DFT results

CSi7 [P1], neutral C-on-Si antisite defect (C_{Si}) (site 7 of 7), under -0.75% of biaxial strain in the (001) plane (on the ordered crystal's own axes), 32-atom cell, C-rich by PBEsol -> formation energy 1.55 eV
NbSn2S4Se2 [P3m1] by PBE+D3(BJ) -> density of states within about 0.4 eV of the Fermi level 0.255 states/eV per atom
YSc5N6 [C2/m], neutral N interstitial, 24-atom cell, from the pure elements by PBEsol (remark: doubtful: it includes the strain energy of another functional's geometry) -> formation energy 2.07 eV
In3GaSb4 [P-43m], Hf atom occupying a Ga lattice site (Hf_{Ga}), 1 in 4 by PW91 -> largest spin moment on one atom 0.571 μB
1T-SnS2, 2D sheet, 1 layer by PBEsol+D3(BJ) -> calculated band gap 1.52 eV; vs observed: SnS2 (P-3m1): band gap 2.27 eV (monolayer)
(11-20) HgZnTe2 surface [R3m], 6.7 Å film by PBEsol -> calculated band gap 1.07 eV
Al5PAs3Sb [Cm], neutral Li interstitial (Li_{i}), 30-atom cell by PBE -> largest shift of a host atom 0.167 Å
KNb4O5F [P4/mmm], B atom occupying an O lattice site (B_{O}) (4-fold site), 20% B by vdW-DF -> density of states within about 0.4 eV of the Fermi level 0.467 states/eV per atom
HgZnSeTe [Cm] by PBE -> volume 30.0 Å³/atom
Si5C [I-4m2], B atom occupying a C lattice site (B_{C}), 1 in 5 by LAK (remark: doubtful: it includes the strain energy of another functional's geometry) -> substitution energy -0.53 eV
orthorhombic tridymite (SiO2) [C222_1], (110) face, 13.1 Å film by LDA -> ionization energy 6.74 eV; vs observed: SiO2 (amorphous): ionisation energy 9.4 eV
SnGe5Se6 [Pm], neutral Se vacancy defect (Vac_{Se}) (site 2 of 4), 24-atom cell, from the pure elements by PBEsol -> formation energy 2.16 eV
VCr [Pm-3m], Pt atom occupying a Cr lattice site (Pt_{Cr}), 1 in 16 by r2SCAN -> density of states within about 0.4 eV of the Fermi level 0.774 states/eV per atom
(10-10) wurtzite MgSe surface, 11.0 Å film by r2SCAN+D3(BJ) -> calculated band gap 3.26 eV; vs observed: bulk MgSe (zinc blende, F-43m): band gap 4.05 eV (300 K)
(11-20) Pb3C2Ge surface [P3m1], 4.0 Å film by PBE -> electron affinity 4.14 eV
Sb4S5Se [Cm], 2D sheet, 1 layer by PBE+D3(BJ) -> mean distance to the nearest neighbour 2.690 Å, height between the outermost atoms 6.662 Å, lattice constant a 3.892 Å, lattice constant b 6.747 Å
coccinite (HgI2) by HSE06@PBE -> calculated band gap 2.06 eV; vs observed: band gap 2.1 eV (tetragonal (red), single crystal)
(10-10) Co2NiSi6 surface [P-3m1], 13.2 Å film by PBEsol -> density of states within about 0.2 eV of the Fermi level 0.381 states/eV per atom
TiTaWN3 [P3m1], C substituting for N (next to 3 Ta and 3 W), 1 in 12 by r2SCAN -> lattice constant a 2.899 Å, lattice constant c 8.500 Å, mean distance from the doped site to its 6 nearest neighbours 2.209 Å, change in volume per atom 0.394 %
TiSnSe4 [P3m1], neutral Sn interstitial (Sn_{i}), 24-atom cell by HSE06 (remark: doubtful: the moment doesn't fit the electron count, so bands are partly filled on this k-mesh) -> calculated widest gap near the Fermi level 0.338 eV, calculated gap between filled and empty levels 0.000 eV, net spin moment of the cell 0.500 μB, largest spin moment on one atom 0.171 μB
PtCu5 [C2/m], (100) surface, 10.5 Å film by r2SCAN -> density of states within about 0.2 eV of the Fermi level 0.357 states/eV per atom
SnSi5 [P2_1/m] by r2SCAN -> lattice constant a 5.624 Å, lattice constant b 3.970 Å, lattice constant c 11.94 Å
InGaSe2 [P3m1] by PBE+D3(BJ) -> hole mass (harmonic mean over directions) 0.126 m_e
NbWSe2Te2 [P-6m2], neutral Te-on-Se antisite defect (Te_{Se}), 24-atom cell by vdW-DF-cx (remark: doubtful) -> density of states within about 0.4 eV of the Fermi level 0.492 states/eV per atom
CdI2-type FeBr2, 2D sheet, 2 layers by rVV10 -> net magnetic moment 1.33 μB/atom
Bi2Te3 [R-3m], 2D sheet, 1 layer by LDA -> calculated band gap 1.02 eV; vs observed: Bi2Te3 (R-3m): band gap 0.1 eV (film, 2 layers, Scanning tunnelling spectroscopy)
MgZn3S4 [P-43m] by PBEsol -> formation energy -0.97 eV/atom
(010) HfZr3O8 surface [Immm], 10.4 Å film by PBEsol -> ionization energy 7.07 eV
(110) YSc2N3 surface [I4/mmm], 9.3 Å film by PBEsol -> mean distance to the nearest neighbour 2.205 Å, distance between the film's outermost nuclei 7.129 Å, shortest distance between two atoms 2.141 Å
Hf2Se3Te [P3m1], Cl atom occupying a Se lattice site (Cl_{Se}) (site 1 of 3), 1 in 12 by PBE+D3(BJ) -> substitution energy -0.79 eV
Mn2FeO6 [Cmce], sheet, 2 layers by PBE+D3(BJ) (remark: not the ground state) -> mean distance to the nearest neighbour 1.904 Å, height between the outermost atoms 6.621 Å, mean spacing of the layers 4.691 Å
(10-10) wurtzite AlN surface [P6_3mc], 5.4 Å film by PBEsol+D3(BJ) (remark: doubtful: it includes the strain energy of another functional's geometry) -> surface energy 2.73 J/m2